Computed values

We ran r2SCAN on Pt3Au in Pm-3m (remark: doubtful) and found that its mixing energy relative to Pt and Au in the Fm-3m structure is 58.27 meV/atom. We ran r2SCAN on a (110)-oriented Mo3Ta surface in Fm-3m, #225 (d_slab = 13.4 Å) and found that its mean nearest-neighbor separation is 2.700 angstrom, its z_max − z_min of the slab's atomic positions is 11.19 angstrom and its closest atom–atom distance is 2.635 angstrom. We ran HSE06 on Te substituting for Sb in Ca3NSb in P63/mmc (1 in 6) and found that its calculated largest energy gap near the Fermi level is 1.278 eV and its calculated HOMO-LUMO energy gap ΔEHL is 0.000 eV. When a (100)-oriented F5Fr2OV surface in I4mm, #107 (d_slab = 6.3 Å) is calculated with r2SCAN+rVV10 (remark: doubtful: it includes the strain energy of another functional's geometry), the γ_surf is 0.2 J m⁻². When an atomically thin sheet of GeSSnTe in Pm, #6 (2L) is calculated with r2SCAN+rVV10 (remark: doubtful), the electron affinity χ is 4.8 eV. We ran r2SCAN+rVV10 on the Cl_O defect (2-fold site) in KLiO4S in P6_3, #173 (1-in-24 replacement) and found that its net magnetic moment of the simulation cell (spin only) is 1 μB and its largest local magnetic moment (spin contribution) is 0.172 μB. When Cd substituting for Ti in Ti4O5 in I4/m (25% Cd) is calculated with PBEsol+DMFT, the largest lasting magnetic moment of any d shell in the paramagnetic regime is 0.330 μB and the max. instantaneous d moment is 1.468 μB. When a (001)-oriented HfMo8Nb2 surface in C2/m, #12 (d_slab = 20.6 Å) is calculated with r2SCAN, the work function is 3.7 eV. When MgY2 in P4/mmm, #123 is calculated with PBEsol, the mean atomic volume is 28 Å^3/atom. We ran PBEsol on MnRuSiTi in F-43m, #216 and found that its density of states within about 0.4 eV of the Fermi energy is 0.838 states/eV per atom, its spin polarization near EF is -51.05 % and its largest local magnetic moment (spin contribution) is 0.843 μB. When the P_Si defect in stishovite (O2Si) (1-in-8 replacement) is calculated with LDA (remark: doubtful), the net magnetic moment of the simulation cell (spin only) is 0.500 μB and the largest local magnetic moment (spin contribution) is 0.165 μB. When a (100) film of SrMnRhGe2 (about 8 Å thick, with Cu for the outermost Mn) is calculated with PBEsol, the magnetization M is 0.2 μB per atom. When PSSc4Se2 in P2/m, #10 is calculated with r2SCAN, the density of states within about 0.4 eV of the Fermi energy is 0.452 states/eV per atom. We ran HISS on the Na_Ga defect in zinc-blende GaP in F-43m, #216 (with 12.5% sodium) and found that its calculated largest energy gap near the Fermi level is 2.064 eV and its calculated HOMO-LUMO energy gap ΔEHL is 2.064 eV. In experiments on undoped GaP (zinc blende, F-43m), the band gap is 2.34 eV (10 K). When a (11-20)-oriented Be2LiNaP2 surface in P-3m1, #164 (d_slab = 3.6 Å) is calculated with LDA (remark: doubtful: it includes the strain energy of another functional's geometry), the γ_surf is 0.8 J m⁻². When Ni substituting for Pt in PtPd3Al3Si in R3 (1 in 4) is calculated with PBEsol, the substitution energy E_sub is 0.8 eV. We ran r2SCAN+SOC on a (110)-oriented NbRh3Ti2 surface in P4/mmm, #123 (d_slab = 6.2 Å) (remark: doubtful: it includes the strain energy of another functional's geometry) and found that its γ_surf is 2.1 J m⁻². We ran r2SCAN on the neutral Y_Cu defect in CaCu2Ge2Y in P-3m1, #164 (calculated in a cell of 24 atoms) and found that its average displacement of first-nearest-neighbor atoms away from the defect site is 0.077 angstrom and its maximum host-atom displacement Δr_max is 0.386 angstrom. We ran r2SCAN on Bi substituting for Ge in Zr3Ti3Ge2Si in P31m (1 in 12) and found that its density of states within about 0.4 eV of the Fermi energy is 0.623 states/eV per atom. We ran r2SCAN on the Ir_Rh defect in Al3Rh in P4_2/mnm, #136 (1-in-8 replacement) and found that its a is 6.523 angstrom, its c-axis lattice parameter is 6.364 angstrom, its mean distance between the dopant and its 9 nearest neighbours is 2.537 angstrom and its relative change in volume per atom is 0.223 %. When the Ni_Ag defect (site 4 of 4) in Ag4CdGe2S7 in Cc, #9 (1-in-8 replacement) is calculated with r2SCAN+rVV10 (remark: doubtful: it includes the strain energy of another functional's geometry), the substitution energy E_sub is 0.2 eV. When ScRhAu2 in I-4m2 is calculated with HSE06, the calculated bandgap is 0.0 eV. When stannite Cu2HgSe4Sn in I-42m, #121 is calculated with HSE06, the calculated largest energy gap near the Fermi level is 0.292 eV and the calculated HOMO-LUMO energy gap ΔEHL is 0.292 eV. Experiment gives Cu2HgSe4Sn (I-42m) a band gap of 0.17 eV (stannite, 300 K, direct). We ran r2SCAN+rVV10 on Pd3PtSe8 in C2/m, #12 and found that its a is 9.909 angstrom, its b lattice parameter is 7.493 angstrom and its c-axis lattice parameter is 8.166 angstrom.